Computed values

A neutral Ge vacancy defect (VGe) (site 1 of 3) in SiGe₃S₄Se₄ (space group P1) (36-atom host supercell, chemical potentials taken from the elemental phases) was studied in vdW-DF2 (remark: doubtful: it includes the strain energy of another functional's geometry), where its formation energy equals 1.74 eV.
The (001) surface of RbLiF2 (space group C2/c) (11.6 Å film) was studied in DFT-PBEsol, where its surface energy equals 0.40 J/m².
Within rev-vdW-DF2, the (010) surface plane of ordered Hf₀.₅Zr₀.₅O₂ (space group Pc) (10.5 Å slab) (remark: doubtful: it includes the strain energy of another functional's geometry) is found to have a surface energy of 1.57 J/m².
An I dopant on a Te site (ITe) (site 1 of 4) in Sb₄SeSTe₄ (space group P1) (substituted fraction x = 1/12) was studied in DFT-r2SCAN, where its substitution energy equals 0.10 eV.
The (100) surface plane of MnP-type rhodium monogermanide (11.3 Å slab) was studied in AM05, where its work function equals 4.44 eV.
The (0001) surface plane of Fe₄CoNi₂ (space group R3̄m) (17.2 Å slab) was studied in DFT-PBE, where its mean distance to the nearest neighbour equals 2.388 Å, its distance between the film's outermost nuclei equals 16.01 Å and its shortest distance between two atoms equals 2.313 Å.
fluorite-type Al₂Cu was studied in PBEsol+SOC, where its density of states within about 0.4 eV of the Fermi level equals 0.273 states/eV per atom.
Experimentally, the (110) surface of Rh (Fm-3m) has a work function of 4.8 eV ((110) face). The (110) surface plane of elemental rhodium (Rh) (10.7 Å slab) was studied in DFT-PBE, where its work function equals 4.27 eV.
A 2D form of ordered In₀.₅Ga₀.₅Te (space group P6₃mc) (layer count 2) was studied in PBE+D4, where its theoretical smallest direct gap equals 0.990 eV.
Within optB88-vdW, a Se dopant on a S site (SeS) (site 1 of 2) in discandium trisulfide (Sc₂S₃) (space group C2/m) (substituted fraction x = 1/18) (remark: doubtful: it includes the strain energy of another functional's geometry) is found to have a substitution energy of 0.80 eV.
A neutral C vacancy defect (VC) in Ti₂CO (space group R3̄m) (28-atom host supercell, chemical potentials taken from the elemental phases) was studied in DFT-PBEsol, where its formation energy equals 2.45 eV.
Within DFT-PBE, the (100) surface plane of Ag₂NiSn (space group P4/nmm) (6.3 Å slab) is found to have a surface energy of 1.02 J/m².
boron subarsenide (B₆As) (space group R3̄m) was studied in PET-OMat-S+D3(BJ) (machine-learned potential), where its formation energy equals -0.14 eV per atom.
Within DFT-HSE06, AlBN₂ (space group P3m1) is found to have a theoretical band gap of 5.46 eV.
Experiment gives GeSe (Pnma) a band gap of 1.26 eV (nanostructure, 4 layers, diffuse reflectance). A 2D form of α-germanium(II) selenide (space group Pnma) (layer count 2) was studied in r2SCAN+rVV10, where its theoretical band gap equals 1.45 eV.
A 2D form of 3R-molybdenum(IV) selenide (1-layer) was studied in r2SCAN+rVV10, where its electron affinity equals 4.01 eV.
Within PET-MAD-S 1.6 (machine-learned potential), an In dopant on a Si site (InSi) in fluorite-type nickel disilicide (substituted fraction x = 1/16) is found to have a substitution energy of 0.99 eV.
Within DFT-PBEsol, CoPtSi₂ (space group P2₁) is found to have a shortest distance between two atoms of 2.306 Å.
A neutral Cu vacancy in CuIn2O4 (space group I41/amd) (28-atom cell) was studied in DFT-PBEsol, where its density of states within about 0.4 eV of the Fermi level equals 0.576 states/eV per atom, its spin polarisation near the Fermi level equals -59.22 %, its net spin moment of the cell equals 5 μB and its largest spin moment on one atom equals 0.807 μB.
Within HSE06+D3(BJ), the (112̄0) surface plane of In₃NP₂ (space group P3m1) (3.9 Å slab) is found to have a theoretical smallest direct gap of 2.583 eV.
K2NiF4-type Ba2RuO4 (space group I4/mmm) was studied in DFT-PBEsol, where its density of states within about 0.2 eV of the Fermi level equals 0.560 states/eV per atom.
Within DFT-PBE, the (100) surface plane of diplatinum silicide (Pt₂Si) (space group I4/mmm) (7.9 Å slab) (remark: doubtful: it includes the strain energy of another functional's geometry) is found to have a surface energy of 1.51 J/m².
Neutral Al on the Ru site (AlRu) in CsCl-type ruthenium monoaluminide (32 atoms per supercell) was studied in LDA (VWN), where its density of states within about 0.4 eV of the Fermi level equals 0.638 states/eV per atom.
HfInC₂ (space group P2/m) was studied in DFT-PBEsol, where its volume equals 13.0 Å³ per atom.
ZnCdTeSe (space group Pmm2) was studied in DFT-PBEsol, where its theoretical band gap equals 0.36 eV.
Within vdW-DF-cx, a 2D form of Hf₂ZrSe₆ (space group C2/m) (1-layer) is found to have an ionization energy of 5.58 eV.
Within DFT-r2SCAN, the (110) surface of MgO (space group F-43m) (16.3 Å film) is found to have a mean distance to the nearest neighbour of 1.946 Å, a distance between the film's outermost nuclei of 14.41 Å and a shortest distance between two atoms of 1.868 Å.
The (010) surface of SnGeTe2 (space group Cm) (4.3 Å film) was studied in PET-OMat-S (machine-learned potential), where its surface energy equals 0.16 J/m².
Within DFT-r2SCAN, the (10-10) surface of ThRh2 (space group P63/mmc) (8.1 Å film) is found to have a work function of 3.33 eV.
Within DFT-PBEsol, a neutral H interstitial in Ir4In5Ga3 (space group P-43m) (48-atom cell, from the pure elements) is found to have a formation energy of 0.12 eV.
Ru₂CoCu (space group Pmmm) was studied in DFT-PBEsol (remark: doubtful), where its volume equals 12.1 Å³ per atom.
Within DFT-PBEsol, an As dopant on a Sn site (AsSn) in AuSn₄ (space group C2/c) (substituted fraction x = 1/24) is found to have a density of states within about 0.4 eV of the Fermi level of 0.419 states/eV per atom.